{"compound": "MgO", "method": "DFT (PBE)", "average volume per atom [Å³/atom]": 9.6, "measured": "volume 9.44 Å³/atom (diffraction)"}